When the (11-20) surface of SnGe3 (R3m) (8.3 Å film, hydrogen-capped) is calculated with DFT-LDA, the E_vac − E_CBM is 3.74 eV.
When orthorhombic Ti3TaSi4 (#47) is calculated with PET-OMAD-S (machine-learned potential), the volume is 14.6 Å^3/atom.
We ran DFT-LDA on substitutional indium on the silicon site (site 2 of 3) in orthorhombic ordered Ge0.25Si0.75 (#25) (under +1% of biaxial strain in the (100) plane ({110} on the underlying cubic axes), 1 in 24) (remark: doubtful: it includes the strain energy of another functional's geometry) and found that its substitutional energy is 0.98 eV.
When C substituting for N (site 1 of 2) in β-Si3N4 (P63/m) (1 in 16) is calculated with HSE06@PBE, the calculated widest gap in the density of states around E_F is 2.424 eV, the calculated energy gap between occupied and unoccupied states is 1.717 eV, the net spin magnetisation per cell is 1 μB and the largest local magnetic moment (spin contribution) is 0.228 μB. Experimentally, undoped Si3N4 (amorphous) has a band gap of 5.0 eV (approximate value).
When the (11-20) face of rhombohedral InGa2AlAs4 (#160) (10.3 Å film) is calculated with DFT (PBE), the γ_surf is 0.52 J/m^2.
We ran DFT (PBEsol) on the (10-11) face of rhombohedral Ta2C (#166) (13.2 Å film) (remark: doubtful: the cells may differ in a second way, such as a distortion that only some of them made, so their differences needn't come from the stated change) and found that its D(E) averaged from about 0.2 eV below to about 0.2 eV above E_F is 0.453 states/eV per atom.
We ran DFT (PBEsol) on the (11-20) face of hexagonal ThAg2 (#191) (7.2 Å film) and found that its γ_surf is 1.50 J/m^2.
We ran PBE+D3(BJ) on monoclinic Hf2TiSnS8 (#6) and found that its unit-cell parameter a is 5.721 Å, its b is 3.566 Å, its lattice constant c is 12.44 Å, its density is 5.105 g/cm3, its average nearest-neighbor distance is 2.493 Å and its conventional unit cell angle β is 90.65 °.
We ran DFT-LDA on a 2D sheet of rhombohedral BiSbSTe2 (#160) (1 layer) and found that its enthalpy of formation is -0.14 eV/atom.
When B2 CoAl (Pm-3m) is calculated with DFT (PBEsol), the enthalpy of formation is -0.61 eV/atom. As measured, CoAl (Pm-3m) has a formation enthalpy of -110 kJ/mol (thermochemical measurement).
We ran rev-vdW-DF2 on hexagonal BN (#187) and found that its volume is 8.8 Å^3/atom. When BN (F-43m) is measured, the volume is 5.91 Å³/atom (diffraction).
We ran r²SCAN+D3(BJ)-ATM on a 2D sheet of trigonal Hf2ZrSe6 (#162) (2 layers) and found that its calculated E_g is 0.85 eV.
We ran DFT (PBE) on Al2PAs (P-4m2) and found that its unit-cell parameter a is 3.976 Å and its lattice constant c is 5.621 Å.
We ran r²SCAN+rVV10 on monoclinic ZrTi2GeO8 (#6) and found that its calculated widest gap in the density of states around E_F is 3.396 eV and its calculated energy gap between occupied and unoccupied states is 3.396 eV.
When a sheet of Ge2SSe (P21/m) (3 layers) is calculated with rev-vdW-DF2, the cleavage energy is 0.51 J/m^2.
When substitutional nitrogen on the sulfur site in B1 BaS (12.5% N) is calculated with DFT (PBEsol), the net spin magnetisation per cell is 1 μB and the largest local magnetic moment (spin contribution) is 0.972 μB.
We ran PET-OMAD-S (machine-learned potential) on the (110) face of tetragonal Zr2PtCu (#123) (7.0 Å film) and found that its γ_surf is 1.58 J/m^2.
We ran HSEsol on substitutional phosphorus on the oxygen site in tetragonal CdIn2O4 (#141) (1 in 16) and found that its calculated widest gap in the density of states around E_F is 0.354 eV and its calculated energy gap between occupied and unoccupied states is 0.000 eV.
We ran DFT (PBEsol) on the (110) face of α-LiBi (11.8 Å film) (remark: doubtful) and found that its D(E) averaged from about 0.2 eV below to about 0.2 eV above E_F is 0.348 states/eV per atom.
When the (0001) face of dhcp Cu (14.5 Å film) is calculated with PBEsol+D3(BJ) (remark: doubtful: the k-mesh, or the interpolation on it, may be too coarse), the electron work function is 4.97 eV. When Cu (fcc, Fm-3m) is measured, the work function is 4.4 eV (polycrystal).
We ran DFT (PBE) on L10 FeNi and found that its net spin moment is 1.63 μB per atom. Experiment gives Fe0.5Ni0.5 (alloy, Fm-3m) a saturation moment per atom of 1.56 μB (single crystal, 300 K, disordered, volume magnetization).
When the (110) surface of rock-salt ScN (Fm-3m) (6.3 Å film) is calculated with DFT-LDA, the valence band maximum below the vacuum level is 3.76 eV.
We ran DFT (PBE) on the (11-20) face of hexagonal AgAl (#187) (7.3 Å film) (remark: doubtful: it includes the strain energy of another functional's geometry) and found that its γ_surf is 0.80 J/m^2.
When orthorhombic Ba4Ti2PtO10 (#64) is calculated with DFT (PBE), the enthalpy of formation is -2.63 eV/atom.
When a neutral W vacancy (next to 6 S) in W2Mo2S5Se3 (P3m1) (36-atom cell, from the pure elements) is calculated with r²SCAN+D3(BJ), the E_f is 5.85 eV.
We ran vdW-DF-C09 on a 2D sheet of trigonal ZrSSe (#156) (2 layers) (remark: doubtful) and found that its valence band maximum below the vacuum level is 5.62 eV.
We ran DFT (PBE) on substitutional aluminum on the silicon site (site 1 of 5) in monoclinic SnSi5Ge5C (#6) (1 in 10) (remark: doubtful: it includes the strain energy of another functional's geometry) and found that its substitutional energy is -1.08 eV.
When orthorhombic Sr3Zn4Sb4 (#71) is calculated with DFT (PBEsol), the enthalpy of formation is -0.49 eV/atom.
When orthorhombic CaCdS2O8 (#38) is calculated with DFT (PBEsol), the unit-cell parameter a is 6.929 Å, the b is 6.901 Å, the lattice constant c is 6.214 Å, the density is 3.851 g/cm3, the average nearest-neighbor distance is 1.621 Å and the minimum nearest-neighbour distance is 1.481 Å.
We ran r2SCAN meta-GGA on a neutral As vacancy (site 1 of 2) in BaSrPd4As4 (C2/m) (30-atom cell) and found that its D(E) averaged from about 0.4 eV below to about 0.4 eV above E_F is 0.443 states/eV per atom.
When substitutional molybdenum on the niobium site (site 1 of 4) in monoclinic TaNb2N3 (#8) (1 in 12) is calculated with r2SCAN meta-GGA, the calculated widest gap in the density of states around E_F is 0.522 eV and the calculated energy gap between occupied and unoccupied states is 0.000 eV.
When the (11-20) surface of Bh CoPt (P-6m2) (8.0 Å film) is calculated with DFT (PBE), the net spin moment is 1.17 μB per atom.